First-principles data

revPBE0 gives AlSb [F-43m] (-2% uniaxial strain along [111]) a calculated energy band gap of 2.29 eV. Experiment gives unstrained AlSb (sphalerite, F-43m) a band gap of 1.6 eV (298 K).
r2SCAN0 gives Ca8N2Bi2TeSe [No. 38] a calculated energy band gap of 2.31 eV.
rev-vdW-DF2 gives the yttrium zinc germanide Y4ZnGe3 [No. 123] (remark: doubtful: it includes the strain energy of another functional's geometry) an E_form of -0.62 eV per atom.
r2SCAN gives the rubidium mercury fluoride Rb2HgF5 [No. 123] a mean density of states in a window of roughly ±0.2 eV centred on EF of 0.684 states/eV per atom.
MS2 gives the calcium cadmium selenide CaCdSe2 [No. 166] (remark: doubtful: it includes the strain energy of another functional's geometry) an E_form of -1.28 eV per atom.
PBEsol predicts that CsHS3 [No. 4] has a lowest optical phonon frequency at Γ (imaginary shown as negative) of 20.37 1/cm, an average electronic part of the relative permittivity of 3.893 and a n_avg (long-wavelength limit, mean over directions) of 1.973.
LDA (VWN) predicts that the lithium scandium telluride LiScTe2 [No. 166] has a harmonic mean of the directional hole effective masses of 0.272 m_e.
PBEsol gives the indium gallium phosphide InGa4P5 [No. 160] a harmonic mean of the directional hole effective masses of 0.249 m_e, a G_VRH of 46.93 GPa, a Young's modulus E in the Hill approximation of 117.7 GPa, a second-order elastic constant C11 of 148.9 GPa and a second-order elastic constant C12 of 47.52 GPa.
r2SCAN predicts that intermetallic MgNiCuZn [No. 216] (under 10 GPa) (remark: without LO-TO splitting) has a highest optical phonon frequency at Γ of 350 1/cm.
PET-MAD-S 1.6 (machine-learned potential) predicts that AlBNP [No. 25] (under uniaxial strain of +2.4% in the [001] direction) (remark: doubtful: it relaxed to a cell whose proportions differ from the given one's by over 8%) has a volume per atom of 11.3 Å^3/atom.
LDA gives rock-salt LiH a volume per atom of 7.6 Å^3/atom. Experimentally, LiH (Fm-3m) has a volume of 8.16 Å³/atom (diffraction).
LDA gives TiZrB2 [Amm2] a mean density of states in a window of roughly ±0.2 eV centred on EF of 0.729 states/eV per atom and a Fermi-surface average of vF of 3.061 10⁵ m/s.
optB86b-vdW gives the yttrium scandium indium nitride YScIn2N4 [No. 123] (under biaxial strain of +3.6% in the (001) plane) a volume per atom of 13.6 Å^3/atom.
N12-SX predicts that the indium gallium nitride InGa3N4 [No. 6] has a calculated energy band gap of 2.40 eV. Experiment gives In0.25Ga0.75N (alloy, wurtzite, P63mc) a band gap of 2.71 eV (film, spectroscopic ellipsometry).
SCAN+rVV10 predicts that MnP [Cmcm] has a volume per atom of 11.2 Å^3/atom. Measurements on MnP (Pnma) find a volume of 12.34 Å³/atom (diffraction).
SevenNet-l3i5 (machine-learned potential) gives Heusler TiCo2Al [Fm-3m] (-1% uniaxial strain along [110]) (remark: without LO-TO splitting) a highest optical phonon frequency at Γ of 266 1/cm.